Simulation summary

Calculations on hexagonal Hg3Pd2K in P6/mmm with DFT (r2SCAN) yield a formation energy of -0.26 eV/atom.
Calculations on tetragonal GaZnAgSe3 in I-42d with r2SCAN+rVV10 yield a hydrogenic donor ionization energy ED of 14.3 meV, an effective Bohr radius of a hydrogenic donor of 49.4 Å and a static dielectric constant for point-charge screening of 10.2.
Calculations on rhombohedral InBiSe3 in R-3m with optB86b-vdW yield a theoretical electronic band gap of 0.30 eV. As measured, InBiSe3 (alloy, R-3m) has a band gap of 0.85 eV (film, optical).
With r2SCAN+rVV10, we obtain for a neutral In vacancy in tetragonal In2GeSe in I-42d a change in total supercell magnetisation on introducing a vacancy of 0.00 μ_B.
Calculations on the (103) surface of CuBe2GaTe4 in I-4 with DFT (r2SCAN) yield a surface formation energy of 0.50 J/m^2.
With DFT (r2SCAN), we obtain for triclinic Mo6InSe4S4 in P1 a crystal density of 6.24 g/cm^3, a ΔE vs. competing phases of 15 meV/atom, a cohesive energy Ec of 4.57 eV/atom and a density of states at the Fermi level of 0.50 per eV per atom.
With DFT (r2SCAN), we obtain for Ni4Cu3 in R-3m a volume per atom of 10.9 Å3/atom.
Calculations on a (132)-oriented orthorhombic Ti4ScN6 surface in Cmcm with DFT (r2SCAN) yield a surface formation energy of 1.81 J/m^2.
With DFT (r2SCAN), we obtain for tetragonal ordered Hf0.8Zr0.2N in I4/m a r²SCAN adsorption energy of F of -2.801 eV.
With HSE06 (on a learned potential's structures, which DFT didn't relax again where its forces were small, with any size correction from that potential's own relaxations, and in HSE06's lattice), we obtain for geikielite (MgTiO3) in R-3 a lowest barrier to long-range interstitial Cu migration with the HSE06 hybrid functional of 1.751 eV.
With hybrid DFT (HSE06), we obtain for hexagonal rubidium magnesium trifluoride a theoretical electronic band gap of 9.33 eV.
With r2SCAN+U, we obtain for orthorhombic sodium ferrite (NaFeO2) in Pna2_1 a magnetic moment per atom of 0.00 Bohr magnetons per atom. When NaFeO2 (R-3m) is measured, the saturation moment per atom is 1.25 μB (in a saturating field, pulsed-field magnetization to 25 T).
Calculations on orthorhombic BaCdSe2O6 in Pnma with G0W0 from r2SCAN yield a theoretical Eg^G₀W₀ of 5.73 eV.
Calculations on the (114) surface of KBa8Ag7Te8F8 in I-4m2 with r2SCAN+rVV10 yield a surface formation energy of 0.55 J/m^2.
Calculations on monoclinic Pr3Si2S8Cl in C2/c with r2SCAN+rVV10 yield a crystal density of 3.92 g/cm^3 and a ΔE vs. competing phases of -9 meV/atom. Experimentally, it has a density of 3.972 g/cm³ (monoclinic, calculated from X-ray cell).
Calculations on a (100)-oriented cubic Rh3YC surface in Pm-3m with DFT (r2SCAN) (remark: on the YRh side of (100), next to Rh) yield a r2SCAN dissociative adsorption energy of H2 (adjacent fragments) of -1.86 eV.
Calculations on orthorhombic ordered Mg0.4Cd0.6Se in Cmc2_1 with derived from HSE06, and from the study of doping limits (r2SCAN+rVV10, against HSE06's band edges) yield a separation of the n-type and p-type Fermi-level pinning energies of 2.82 eV.
With r2SCAN+U, we obtain for a (0001)-oriented rhombohedral Cr3FeMn2O8 surface in R-3m (remark: may be polar) a surface formation energy of 1.86 J/m^2.
Calculations on cubic Al8Mn5 in I-43m with DFT (r2SCAN) yield a crystal density of 4.41 g/cm^3, a ΔE vs. competing phases of 11 meV/atom, a cohesive energy Ec of 3.73 eV/atom and a density of states at the Fermi level of 0.35 per eV per atom.
With hybrid DFT (HSE06), we obtain for tetragonal hafnium(IV) silicate (HfSiO4) in I4_1/amd a volume per atom of 10.8 Å3/atom. In experiments on HfSiO4 (I41/amd), the volume is 10.73 Å³/atom (diffraction).
With r2SCAN+rVV10, we obtain for a (001)-oriented surface of orthorhombic divanadium pentoxide (V2O5) in Pnma a surface formation energy of 0.21 J/m^2.
With r2SCAN+rVV10, we obtain for a (021)-oriented monoclinic ordered Sc0.125Al0.875N surface in Cm a surface formation energy of 2.32 J/m^2.
With DFT (r2SCAN), we obtain for a (0001)-oriented hexagonal Hg3Th surface in P6_3/mmc an adsorption energy of intact NH3 (r²SCAN) of -1.16 eV.
With r2SCAN+rVV10, we obtain for orthorhombic Cd11WAs24 in C222 (remark: the magnetic order is undecided) a magnetic moment per atom of 0.06 Bohr magnetons per atom.